Computed values

When Cd2Ge2AsP3 [C2, #5] is calculated with HSE06 (remark: without LO-TO splitting), the top zone-centre optical mode is 385 cm⁻¹.
We ran r2SCAN on Pt2IBr3 [P1] (-2% biaxial strain in the (001) plane) (remark: without LO-TO splitting) and found that its top zone-centre optical mode is 239 cm⁻¹.
When AlMoTi2N2 [Imm2, #44] (at 12 GPa) is calculated with r2SCAN (remark: without LO-TO splitting), the top zone-centre optical mode is 713 cm⁻¹.
When K2CdSnS4 [I-4] (at 1 GPa) is calculated with r2SCAN (remark: without LO-TO splitting), the top zone-centre optical mode is 361 cm⁻¹.
When Mo4CoNb [Cmm2, #35] ((001) in-plane biaxial strain of +1.6%) is calculated with PET-MAD-S 1.6 (machine-learned potential) (remark: without LO-TO splitting), the top zone-centre optical mode is 225 cm⁻¹.
We ran LDA on TlBr2I [P6_3/mmc, #194] (remark: without LO-TO splitting) and found that its top zone-centre optical mode is 209 cm⁻¹.
We ran PBEsol on Mg2CaSb2 [P-3m1, #164] (+0.5% [11-20] uniaxial strain) (remark: without LO-TO splitting) and found that its top zone-centre optical mode is 244 cm⁻¹.
We ran PBEsol on PtCs2F6 [Fm-3m, #225] (remark: without LO-TO splitting) and found that its top zone-centre optical mode is 575 cm⁻¹. Experimentally, PtCs2F6 (P-3m1) has a highest zone-centre phonon of 590.7 cm⁻¹ (low-temperature Raman).
When BiGa2Rh4V4Sb [I-4, #82] (using the Nb4Rh4Ga2BiSb cell parameters) is calculated with PBEsol (remark: without LO-TO splitting), the top zone-centre optical mode is 241 cm⁻¹.
When GeCu2O4 [C2/c, #15] (-1.2% [100] uniaxial strain) is calculated with r2SCAN (remark: without LO-TO splitting), the top zone-centre optical mode is 789 cm⁻¹.
When SrO4Br2 [Ccce, #68] is calculated with PBEsol+D3(BJ) (remark: doubtful: it relaxed to a cell whose proportions differ from the given one's by over 8%; without LO-TO splitting), the top zone-centre optical mode is 704 cm⁻¹.
When Bi4Rh4Se3S [R3, #146] (+0.8% [11-20] uniaxial strain) is calculated with PET-OMAD-S (machine-learned potential) (remark: without LO-TO splitting), the top zone-centre optical mode is 286 cm⁻¹.
We ran PET-OMAD-S (machine-learned potential) on NiCuAg8 [Cmmm, #65] ((001) in-plane biaxial strain of +3%) (remark: without LO-TO splitting) and found that its top zone-centre optical mode is 204 cm⁻¹.
We ran r2SCAN+D3(BJ) on GaCl2Br [C2/m, #12] (at 3 GPa) (remark: without LO-TO splitting) and found that its top zone-centre optical mode is 446 cm⁻¹.
We ran r2SCAN on FeSi [Pm-3m] (+1% biaxial strain in the (111) plane) (remark: without LO-TO splitting) and found that its top zone-centre optical mode is 360 cm⁻¹. As measured, unstrained FeSi (cubic, P213) has a highest zone-centre phonon of 466 cm⁻¹ (single crystal, 20 K, infrared reflectivity with Kramers-Kronig analysis).
When AlIr2Ti [Fm-3m, #225] is calculated with PET-OMat-S (machine-learned potential) (remark: without LO-TO splitting), the top zone-centre optical mode is 298 cm⁻¹.